Simulation summary

Formula; Symmetry; Case; Theory; Remark; Result; expt.
beta-P4Ru; P-1; -; PET-MAD-S 1.6 (machine-learned potential); -; formation energy per atom -0.52 eV/atom; -
MoReSe4; Cm; sheet, 2 layers; r2SCAN+rVV10; -; density of states within about 0.2 eV of the Fermi energy 0.409 states/eV per atom; -
Hf2V2TiN5; Immm; -; DFT-PBEsol; doubtful; crystallographic density D_x 9.588 g/cm³; -
rock-salt SeSn; -; -; DFT-r2SCAN; -; mean atomic volume 27.1 Å³ per atom; volume = 27.27 Å³/atom (diffraction)
MgO6Zn5; Cm; neutral oxygen vacancy defect (site 3 of 6), vs. pure elements, 36 atoms/cell; SevenNet-0 (machine-learned potential); -; E_f 5.05 eV; -
SiO2; P1; neutral Si vacancy (site 3 of 4), 24-atom cell, Si-rich; MACE-MPA-0 (machine-learned potential); -; E_f 14.22 eV; -
Ta9FeCoS6; P-6; -; DFT-PBE; doubtful; "crystallographic density D_x 10.47 g/cm³; average distance from each atom to its closest neighbor 2.466 Å; lattice parameter a 10.32 Å; cell parameter along the c axis 3.326 Å; average distance between Co and its 6 nearest neighbours 2.483 Å; average distance between Fe and its 6 nearest neighbours 2.482 Å"; -
GeO4Si; C2221; neutral oxygen vacancy defect (site 1 of 2), vs. pure elements, 24 atoms/cell; PBE+D3(BJ); doubtful: it includes the strain energy of another functional's geometry; E_f 3.78 eV; -
C49-Si2Ti; -; (001) face, film thickness 3.6 Å; DFT-r2SCAN; -; "average distance from each atom to its closest neighbor 2.435 Å; z_max − z_min of the slab's atomic positions 2.022 Å; shortest interatomic distance 2.342 Å"; -
Al3As4Ga; Pm; indium replacing gallium, sublattice concentration 1/4; PBE0@PBE; -; "calculated maximum gap around the Fermi energy 2.405 eV; calculated HOMO-LUMO gap 2.405 eV"; undoped Ga0.25Al0.75As (alloy, F-43m): band gap = 2.0 eV (300 K, indirect, Schottky barrier photoresponse)
Ge5Si3; P3m1; neutral germanium-on-silicon antisite (site 2 of 3), silicon-rich, 32 atoms/cell; DFT-r2SCAN; doubtful: it includes the strain energy of another functional's geometry; E_f -0.15 eV; -
SiGe; Iba2; (100) surface, 6.8 Å film, hydrogen-capped; PET-OMat-S (machine-learned potential); -; surface energy referenced to the bulk and molecular H2 0.111 J m-2; -
Ag3V; Pm-3m; (111) face, film thickness 7.2 Å; DFT-PBE; -; work function 4.29 eV; -
wurtzite InN; -; carbon replacing nitrogen, 12.5% C doping; revPBE+D3(BJ); doubtful; "M_tot per cell 0.264 μB; maximum local spin moment 0.121 μB"; -
AlAsGaP; Pmc21; -; WC; -; ΔH_mix relative to GaAlAs2 (Pmc21) and GaAlP2 (Pmc21) 2.775 meV per atom; -
CHfMoN; P3m1; zirconium replacing hafnium, sublattice concentration 1/9; DFT-r2SCAN; -; "lattice parameter a 2.993 Å; cell parameter along the c axis 5.766 Å; average distance from the dopant site to its 6 nearest neighbors 2.333 Å; ΔV_atom/V_atom 0.202 %"; -